First-principles data

C12H12FeO6 (P21/c, monoclinic) | r2SCAN+rVV10 | ∂E_g/∂p -13.2 meV/GPa | computed dE_g/d ln V 0.25 eV | computed hydrostatic deformation potential of the lowest direct gap (dE/d ln V) 0.37 eV | fractional change in magnetic moment per fractional change in volume -0.07 | hydrostatic bulk modulus 18.9 GPa
Ba2NbWN5 (Cmc21) | r2SCAN meta-GGA | ∂E_g/∂p 9.1 meV/GPa | computed dE_g/d ln V -0.80 eV | computed hydrostatic deformation potential of the lowest direct gap (dE/d ln V) 0.46 eV | hydrostatic bulk modulus 88.1 GPa
KS3 (P21/c, monoclinic) | r2SCAN+rVV10 | ∂E_g/∂p -79.8 meV/GPa | computed dE_g/d ln V 1.13 eV | computed hydrostatic deformation potential of the lowest direct gap (dE/d ln V) 0.95 eV | hydrostatic bulk modulus 14.1 GPa
MnCO3 (P2/c) | r2SCAN+U | ∂E_g/∂p -35.1 meV/GPa | computed dE_g/d ln V 3.70 eV | computed hydrostatic deformation potential of the lowest direct gap (dE/d ln V) 2.70 eV | fractional change in magnetic moment per fractional change in volume 0.07 | hydrostatic bulk modulus 105 GPa; vs lab value: MnCO3 (R-3c): bulk modulus = 108 GPa (compression equation of state)
C3H4N6O (P21/c, monoclinic) | r2SCAN+rVV10 | ∂E_g/∂p -45.1 meV/GPa | computed dE_g/d ln V 0.70 eV | computed hydrostatic deformation potential of the lowest direct gap (dE/d ln V) 0.55 eV | hydrostatic bulk modulus 15.5 GPa
NaLi2Cu2O4 (C2/m) | r2SCAN meta-GGA | ∂E_g/∂p -5.7 meV/GPa | computed dE_g/d ln V 0.34 eV | computed hydrostatic deformation potential of the lowest direct gap (dE/d ln V) 0.29 eV | fractional change in magnetic moment per fractional change in volume 0.11 | hydrostatic bulk modulus 58.9 GPa
CaZnAsF (P4/nmm, tetragonal) | r2SCAN meta-GGA | ∂E_g/∂p 12.0 meV/GPa | computed dE_g/d ln V -0.78 eV | computed hydrostatic deformation potential of the lowest direct gap (dE/d ln V) -0.78 eV | hydrostatic bulk modulus 65.1 GPa
K2MnH9 (P-62m, hexagonal) | r2SCAN meta-GGA | ∂E_g/∂p 17.8 meV/GPa | computed dE_g/d ln V -0.37 eV | computed hydrostatic deformation potential of the lowest direct gap (dE/d ln V) -0.86 eV | hydrostatic bulk modulus 20.9 GPa
C16H12N2O2 (P-1, triclinic) | r2SCAN+rVV10 | ∂E_g/∂p -88.5 meV/GPa | computed dE_g/d ln V 1.38 eV | computed hydrostatic deformation potential of the lowest direct gap (dE/d ln V) 0.91 eV | hydrostatic bulk modulus 15.5 GPa
orthorhombic CsPbBr3 | r2SCAN+rVV10 | ∂E_g/∂p -5.0 meV/GPa | computed dE_g/d ln V 0.09 eV | computed hydrostatic deformation potential of the lowest direct gap (dE/d ln V) 0.38 eV | hydrostatic bulk modulus 18.7 GPa; vs lab value: bulk modulus = 17.5 GPa (orthorhombic perovskite, 300 K, high-pressure synchrotron powder XRD)
Zr2N2Te (Immm, orthorhombic) | r2SCAN meta-GGA | ∂E_g/∂p 30.9 meV/GPa | computed dE_g/d ln V -3.57 eV | computed hydrostatic deformation potential of the lowest direct gap (dE/d ln V) -3.32 eV | hydrostatic bulk modulus 116 GPa
NaCaLuH6 (P-6, hexagonal) | r2SCAN meta-GGA | ∂E_g/∂p 6.9 meV/GPa | computed dE_g/d ln V -0.36 eV | computed hydrostatic deformation potential of the lowest direct gap (dE/d ln V) -0.35 eV | hydrostatic bulk modulus 51.9 GPa